Within r²SCAN+rVV10, BiAg$_{2}$I$_{5}$ (I4/m) is found to have a mass per unit volume of 5.98 g cm⁻³, an energy relative to competing phases of 53 meV per atom and a cohesive energy E$_{c}$ of 2.36 eV atom⁻¹.
SnCs$_{2}$GeBr$_{6}$ (P2$_{1}$/m) was studied in HSE06 hybrid DFT, where its calculated E$_{g}$ (direct) equals 4.04 eV. In experiments on SnCs2GeBr6 (alloy, Pm-3m), the band gap is 1.9 eV (diffuse reflectance).
Within r²SCAN+rVV10, InKIBr$_{3}$ (Pm) is found to have a volume per atom of 38.5 Å³ per atom.
Within Boltzmann equation in PET-MAD, on a structure that the potential relaxed and DFT didn't, IrZrSb (F$\bar{4}$3m) (temperature: 300) is found to have an off-diagonal share of the lattice thermal conductivity at 300 K in an MLIP-based BTE calculation of 0.0 %, a relative contribution of four-phonon processes to the scattering of heat-carrying modes at 300 K, from the Boltzmann transport equation with a machine-learned potential of 6 % and a phonon MFP at 50% of cumulative κ$_{L}$ at 300 K from the Boltzmann transport equation with an MLIP of 40.8 nm.